Calculated properties

According to HSE06, monoclinic MnZnCu9RbSb4S13 (space group C2, no. 5) has a calculated least direct gap of 2.13 eV and a density of 4.59 g/cm³.
At the r²SCAN+rVV10 level, tetragonal Ir2Cs2P2Cl (space group I4/mmm, no. 139) shows a formation energy of -1.20 eV per atom.
At the r²SCAN+U level, orthorhombic V3Y4SiO16 (space group C222, no. 21) (remark: the magnetic order is undecided) shows a net magnetic moment of 0.04 μB per atom.
At the a hybrid's calculation of manganese's light (HSE06 ΔSCF on r²SCAN+U's structure, scaled to measurement) level, trigonal zinc tetrafluoroberyllate (ZnBeF4) (space group P3_121, no. 152) shows an energy of Mn²⁺'s emission of 2.4 eV.
According to r2SCAN, a neutral Ga vacancy defect in monoclinic GaNaH3 (space group P2_1/c, no. 14) (Ga-rich) has a formation energy of 1.94 eV.
According to r²SCAN+rVV10, the (101) surface of monoclinic ordered Mg0.8Cd0.2S (space group C2/m, no. 12) has an ionization potential of 5.54 eV.
At the GW (G0W0@r²SCAN) level, cubic Pd2Y2O7 (space group Fd-3m, no. 227) shows a calculated band gap of 2.41 eV.
According to r²SCAN+rVV10, tetragonal HfMgK2S4 (space group I-42m, no. 121) has a volume of 24.5 Å³ per atom.